DFT results

With DFT-r2SCAN, we obtain for Ga3Co2Mn (No. 123) (biaxially strained by -1.2% in the (110) plane) a lowest optical phonon frequency at Γ (imaginary shown as negative) of 108.3 cm^-1.

With MACE-MPA-0 (machine-learned potential), we obtain for Ni4Pt4SrBa3 (No. 25) a GH of 29.84 GPa, a VRH-averaged elastic modulus E of 79.57 GPa, an ω_max(Γ) of the simulation cell of 156.3 cm^-1, an energy of mixing ΔE_mix (reference states: SrPtNi and BaPtNi, both in space group Imma) of 9.821 meV per atom, a VRH Poisson's ratio of 0.333 and a longitudinal wave velocity of the polycrystalline aggregate of 3.384 km s⁻¹.

Calculations on Sr3SSe2 (No. 164) (at a pressure of 0.5 GPa) with BEEF-vdW yield a theoretical direct gap Eg,dir of 2.956 eV.

Calculations on YNbO4 (P21/c) with DFT-PBEsol (remark: doubtful) yield an electron band mass of 0.66 m₀.

Calculations on Ga2La3 (No. 139) with DFT-r2SCAN yield a ΔHf of -0.46 eV per atom.

Calculations on InAu2 (No. 63) with MACE-MPA-0 (machine-learned potential) (remark: doubtful: it relaxed to a cell whose proportions differ from the given one's by over 8%) yield a ΔHf of -0.13 eV per atom.

With rev-vdW-DF2, we obtain for Sn2AuSrSi (No. 107) an elastic constant C33 of 84.52 GPa, an elastic constant C44 of 28.10 GPa, a VRH Poisson's ratio of 0.364, a longitudinal wave velocity of the polycrystalline aggregate of 3.360 km s⁻¹, a polycrystalline shear wave velocity of 1.552 km s⁻¹ and a Debye temperature from elastic wave velocities of 176.9 K.

With DFT-r2SCAN, we obtain for AgCNS (R3m) (+1% uniaxial strain along [1-100]) an average volume per atom of 22.7 A^3/atom. In experiments on unstrained AgCNS (C2/c), the volume is 18.00 Å³/atom (293 K, diffraction).

Calculations on W3Te4 (No. 176) with DFT-HSE06 yield a ΔHf of 0.24 eV per atom.

Calculations on SrBa2O3 (No. 63) (at a pressure of 4.5 GPa) with DFT-HSE06 yield a theoretical energy band gap of 3.98 eV.

Calculations on Cu2HfSc (No. 139) with DFT (LDA) (remark: doubtful: it includes the strain energy of another functional's geometry) yield a ΔHf of -0.16 eV per atom.

Calculations on ZnPt5Se (No. 123) with DFT-HSE06 yield a ΔHf of -0.31 eV per atom.

With DFT-PBEsol, we obtain for HfMoGe (Pnma) (+1% biaxial strain in the (010) plane, other dimensions held) (remark: without LO-TO splitting) a maximum zone-center phonon frequency (no LO-TO splitting) of 300 cm^-1.

Calculations on AlZnRh2 (No. 225) with DFT-HSE06 yield an average volume per atom of 13.2 A^3/atom.

With HSE12s+SOC, we obtain for MoW3C2Si2 (No. 156) a near-Fermi-level density of states (DOS, window half-width ≈ 0.2 eV) of 0.429 states/eV per atom.

Calculations on AlAgZr (No. 187) with DFT-PBEsol yield a ΔHf of -0.34 eV per atom.

Calculations on PdAu (No. 187) with DFT-PBEsol yield an elastic constant C13 of 136.9 GPa, an elastic constant C33 of 290.5 GPa, an elastic constant C44 of 36.64 GPa, a VRH Poisson's ratio of 0.380, a longitudinal wave velocity of the polycrystalline aggregate of 4.002 km s⁻¹ and a polycrystalline shear wave velocity of 1.763 km s⁻¹.

With PBEsol+DMFT, we obtain for NiPSe3 (No. 12) (biaxially strained by +3.6% in the (001) plane) (remark: not the ground state) a largest paramagnetic-state d-shell local moment at long times of 1.818 μB and a highest instantaneous on-site magnetic moment of the d electrons of 1.880 μB.

With HISS+SOC, we obtain for CuRuHfSc (No. 216) an average volume per atom of 16.7 A^3/atom.

With EAM (force field), we obtain for Zr2Co2Ag (Immm) (-1.5% biaxial strain in the (001) plane) (remark: doubtful: it relaxed to a cell whose proportions differ from the given one's by over 8%) an average volume per atom of 16.6 A^3/atom.

Calculations on Au3Ba2Si (No. 25) with DFT-r2SCAN yield a theoretical energy band gap of 0.00 eV.

With QSGW, we obtain for ZnTe (No. 216) a theoretical direct gap Eg,dir of 2.933 eV. As measured, it has a band gap of 2.26 eV (cubic, 300 K).

With PET-OMAD-S (machine-learned potential), we obtain for InSc7 (No. 225) a bulk elastic modulus of 52 GPa.

Calculations on ZnO (No. 156) with DFT-HSE06 yield an average volume per atom of 11.9 A^3/atom. When ZnO (P63mc) is measured, the volume is 11.90 Å³/atom (293 K, diffraction).